Calculated properties

Ta2W2CN3 (P3m1), Se dopant on a N site (Se_N) (next to 6 W), 1 out of 12 by DFT (PBE) → near-Fermi-level density of states (DOS, window half-width ≈ 0.4 eV) 0.278 states/eV per atom
ordered TiSnS2.5Te1.5 (Pm) by DFT-LDA (remark: doubtful: the average over energy may be far from the value at the Fermi level itself, and can even change the other way) → near-Fermi-level density of states (DOS, window half-width ≈ 0.4 eV) 0.371 states/eV per atom
Ge (C2/m) by MACE-MPA-0 (machine-learned potential) → volume per atom 24.7 Å3/atom; vs expt.: Ge (Fd-3m): volume = 22.63 Å³/atom (diffraction)
(001) LiNiO2 surface (I41/amd), film thickness 6.3 Å by PET-OMAD-S (machine-learned potential) → surface formation energy 1.39 J/m^2
cuprite (Cu2O), (111) slab, film thickness 7.3 Å by DFT (PBE) → calculated minimum direct band gap 0.601 eV; vs expt.: bulk Cu2O (Pn-3m): band gap = 2.2 eV (direct)
minrecordite CaZnC2O6 by DFT (PBEsol) → static dielectric constant 9.6
(101) LaBiOSe2 surface (P4/nmm), film thickness 7.9 Å by DFT (PBEsol) → surface formation energy 0.64 J/m^2
(110) VPdNi surface (Imm2), film thickness 4.3 Å by DFT (PBE) → ⟨dNN⟩ 2.406 Å, vertical distance between the film's topmost and bottommost nuclei 2.233 Å, smallest interatomic separation 2.335 Å
PbBi4Te7 (P-3m1), neutral Pb interstitial (Pb_i), pure-element reservoirs, 36-atom supercell by revPBE+D3(BJ) (remark: doubtful: it includes the strain energy of another functional's geometry) → ΔEf 1.11 eV
Ni4AgCuSb2 (P4/mmm) by DFT (PBEsol) → a-axis length 4.169 Å, c lattice constant 6.245 Å, mass density 9.941 g cm⁻³, ⟨dNN⟩ 2.573 Å, average distance from Sb to its 8 nearest neighbors 2.606 Å
BaAgCuO2 (C2/c) by DFT (PBE) → volume per atom 18.1 Å3/atom
W3S4Se2 (Cm) by RPBE → calculated minimum direct band gap 1.411 eV
FeSe (P63mc), (10-10) surface, 13.5 Å film by DFT (PBE) (remark: not the ground state) → work function 5.00 eV; vs expt.: FeSe (P4/nmm): work function = 5.05 eV (on the (001) face, by laser photoemission, on a cleaved crystal)
WMo2S4TeSe, atomically thin sheet by HSE06 hybrid DFT (remark: doubtful) → CBM depth below vacuum 3.39 eV
InGaO3 (P1), Al dopant on a Ga site (Al_Ga) (4-fold site), 1 out of 6 by DFT (PBE) → substitutional energy -2.57 eV
ordered GeS1.75Se0.25 (R3m), neutral Ge vacancy defect (Vac_Ge) (next to 6 S), pure-element reservoirs, 24-atom supercell by DFT (PBE) (remark: doubtful: it includes the strain energy of another functional's geometry) → ΔEf 4.26 eV
TaWTiN3 (P3), neutral W antisite on the Ta site (W_Ta), pure-element reservoirs, 36-atom supercell by PET-MAD-S 1.6 (machine-learned potential) → ΔEf 1.63 eV
TiTaV2O8 (P2/m) by PET-OMat-S (machine-learned potential) → maximum zone-centre vibrational frequency of the computational cell 767.5 cm^-1
Mg3CdZn2O6 (P3m1) by DFT (PBEsol) → elastic-constant Debye temperature TD 576.0 K
(0001) alpha-Ga2O3 surface, film thickness 9.0 Å by DFT (PBEsol) → ionization potential (IP) 6.94 eV
Sn (P63/mmc), Sb substitutional (Sb_Sn) (site 1 of 2), x_Sb = 12.5% by DFT-LDA → near-Fermi-level density of states (DOS, window half-width ≈ 0.4 eV) 0.323 states/eV per atom
(001) rocksalt MgSe surface (Fm-3m), film thickness 16.3 Å by r2SCAN meta-GGA → ionization potential (IP) 5.53 eV
(001) MgSiO3 surface (Pnma), film thickness 7.2 Å by DFT (PBE) → ⟨dNN⟩ 1.822 Å, vertical distance between the film's topmost and bottommost nuclei 6.546 Å, smallest interatomic separation 1.665 Å
Ni4Mn3Al (Im-3m) by WC → net magnetization 1.59 μ_B/atom
Mg2SnBr6, atomically thin sheet by PBEsol+D3(BJ) → CBM depth below vacuum 3.56 eV
ordered W0.5Mo0.5, slab cut parallel to the (001) plane, film thickness ~13 Å, {110}-oriented with respect to the parent cubic axes, Ta in place of the outermost Mo by PBEsol+SOC → work function 4.87 eV
WTiN2 (P-3m1) by SevenNet-0 (machine-learned potential) → formation energy per atom -1.00 eV/atom
ordered HfTa0.5Nb0.5N2 (P3m1), neutral Nb vacancy defect (Vac_Nb), pure-element reservoirs, 32-atom supercell by RPBE (remark: doubtful: it includes the strain energy of another functional's geometry) → ΔEf 1.95 eV
W4Se7Te (P3m1), neutral Se vacancy (site 5 of 7), 36-atom cell, from the pure elements by PET-OMat-S (machine-learned potential) (remark: doubtful: it includes the strain energy of another functional's geometry) → ΔEf 2.79 eV
Ta2Nb2AsP3 (Cm) by r2SCAN meta-GGA → volume per atom 16.2 Å3/atom
YIn2GaN4 (Cm), neutral Ga vacancy defect (Vac_Ga), pure-element reservoirs, 32-atom supercell by r2SCAN meta-GGA (remark: doubtful) → ΔEf 6.69 eV
LaNi2Si2 (I4/mmm) by DFT (PBE) (remark: doubtful: it includes the strain energy of another functional's geometry) → formation energy per atom -0.74 eV/atom